With PBEsol+D3, we obtain for Ga<sub>2</sub>TeSe (R3m) a mean atomic volume of 26.9 Å³ per atom.
With SevenNet-0 (machine-learned potential), we obtain for Sn2GeSiO8 (C2) a mean atomic volume of 17.7 Å³ per atom.
Calculations on Zr2CN (P4/mmm) with r2SCAN yield a mean atomic volume of 12.6 Å³ per atom.
With PBE, we obtain for cubic perovskite SRO (remark: not the ground state) a mean atomic volume of 12.5 Å³ per atom. Measurements on SrRuO3 (Pnma) find a volume of 12.08 Å³/atom (diffraction).